| crystal | symmetry | system | theory | remark | result | lab value |
|---|---|---|---|---|---|---|
| ZnIn2HfO6 | No. 148 | - | SevenNet-l3i5 (machine-learned potential) | - | V/N 13.0 Å³/atom | - |
| silver hexafluorosilicate | No. 225 | - | DFT-PBEsol | doubtful | reciprocal of the direction-averaged inverse hole effective mass 3.490 m_e | - |
| MgCo6Si6 | No. 191 | - | DFT-r2SCAN | - | ΔE_f -0.35 eV per atom | - |
| NaAgSe | No. 129 | - | DFT-HSE06 | - | calculated minimum direct band gap 0.984 eV | - |
| MnFe3Ge8 | No. 21 | +2% uniaxial strain along [010] | DFT (LDA) | - | net magnetization 0.34 μB per atom | - |
| Cs4SnPI3 | P-6m2 | +0.5% uniaxial strain along [0001] | PBE+D3 | - | tension-positive uniaxial stress 0.221 GPa | - |
| VNiGeSi | Pmn21 | - | LAK | doubtful: it includes the strain energy of another functional's geometry | ΔE_f -0.06 eV per atom | - |
| CdHgTe2 | Pmc21 | +3.6% uniaxial strain along [100], other dimensions held | PET-OMAD-S (machine-learned potential) | - | energy relative to the unstrained structure 7.519 meV/atom; tension-positive uniaxial stress 1.923 GPa | - |
| sodium iodide | No. 225 | - | DFT-PBE | - | one-third of the trace of the high-frequency dielectric tensor 3.342; direction-averaged n(0) 1.828; birefringence (n_e − n_o) 0.000 | electronic permittivity 3.03 (NaCl type, infrared reflectivity oscillator fit), refractive index 1.775 (NaCl type, at 589 nm, 291 K) |
| Pt3SSe5 | No. 156 | -1% uniaxial strain along [11-20] | PBE+D3(BJ) | - | cell parameter a 3.740 Å; c lattice constant 14.41 Å; crystallographic density D_x 9.695 g/cm3; mean nearest-neighbour (NN) spacing 2.496 Å; shortest Se nearest-neighbour distance 2.504 Å; maximum distance from Se to its first-shell neighbors 2.522 Å | - |
| zinc-blende Si0.5Ge0.5 | No. 216 | - | r2SCAN+rVV10 | - | ΔE_f 0.01 eV per atom | - |
| Fe3Sn | No. 225 | - | WC | - | net magnetization 1.51 μB per atom | Fe3Sn (P63/mmc): saturation moment per atom 1.7 μB (single crystal, 2 K, SQUID magnetometry) |
| InNO4 | No. 154 | -3% uniaxial strain along [11-20] | DFT-PBE | - | mean lateral strain ε_lat 0.771 % | - |
| iron phosphate | No. 63 | -2% biaxial strain in the (001) plane | DFT-PBEsol | - | net magnetization 0.80 μB per atom | - |
| W2MoSi6 | No. 21 | at 5 GPa | DFT-PBEsol | - | maximum distance from W to its first-shell neighbors 2.644 Å; ΔV/V_0 -2.059 % | - |
| Zn2GeP2Cl2 | C2 | - | PET-OMat-S+D3(BJ) (machine-learned potential) | - | V/N 22.1 Å³/atom | - |
| δ′-NbN | P63/mmc | - | DFT-PBE | - | cell parameter a 2.982 Å; c lattice constant 5.566 Å; crystallographic density D_x 8.282 g/cm3; mean nearest-neighbour (NN) spacing 2.214 Å | a = 2.967, c = 5.547 Å (δ', anti-NiAs type); NbN (fcc, Fm-3m): density 8.4 g/cm³ (298 K) |
| AgGaSeTe | No. 123 | - | PBE+D4 | - | DOS within ~0.2 eV of E_F 0.409 states/eV per atom; mean magnitude of the group velocity on the Fermi surface 8.354 10⁵ m/s | - |
| ordered Mg0.25Cd0.75Se | No. 38 | -1.5% uniaxial strain along [100] | MACE-MPA-0+D3(BJ) (machine-learned potential) | - | V/N 28.1 Å³/atom | - |
| ordered Hf0.4Zr0.6O2 | No. 139 | -0.5% biaxial strain in the (001) plane | DFT-PBE | - | m_e* 0.86 m_e | - |
| InMnF4 | P-43m | - | DFT-PBEsol | not the ground state | crystallographic density D_x 3.808 g/cm3; mean nearest-neighbour (NN) spacing 1.976 Å; cell parameter a 4.750 Å; average of the 4 shortest interatomic distances from the Mn site 1.936 Å | - |
| CdSnO3 | Pnma | - | DFT-PBE | - | V/N 12.7 Å³/atom | - |
| ordered AlSe0.5S0.5 | No. 11 | - | PBE+D2 | - | calculated band-gap energy 1.49 eV | - |
| MgCd2CoO4 | No. 8 | -4.5% uniaxial strain along [001] | HSEsol | - | net magnetization 0.00 μB per atom | - |
| In3PAs2 | No. 119 | - | r2SCAN+rVV10 | without LO-TO splitting | highest optical phonon frequency at Γ 307 cm⁻¹ | - |
| HfSeTe | - | sheet, +6% biaxial strain in its plane | DFT-PBEsol | - | energy relative to the unstrained structure 54.34 meV/atom; mean in-plane stress (σ_xx + σ_yy)/2 (negative in compression) 3.270 N/m | - |
| ScGaO3 | R3c | - | DFT-PBEsol | - | V/N 10.6 Å³/atom | - |
| half-Heusler ThNiSn | - | - | SCAN | - | calculated minimum direct band gap 0.521 eV | - |
| carbon dioxide | No. 5 | - | DFT-PBEsol | - | average of the 4 shortest interatomic distances from the C site 1.396 Å | - |
| GeSb2SeTe3 | No. 8 | -2% biaxial strain in the (010) plane | DFT (LDA) | - | energy relative to the unstrained structure 6.377 meV/atom; avg. in-plane stress (+ = tension) -1.860 GPa | - |
| CaCu5 | No. 191 | +0.5% biaxial strain in the (0001) plane | DFT-PBEsol | - | V/N 14.6 Å³/atom | - |
| indium monotelluride | No. 140 | +3% biaxial strain in the (001) plane | DFT (LDA) | - | lowest zone-centre optic mode frequency (negative when imaginary) -41.56 cm⁻¹ | - |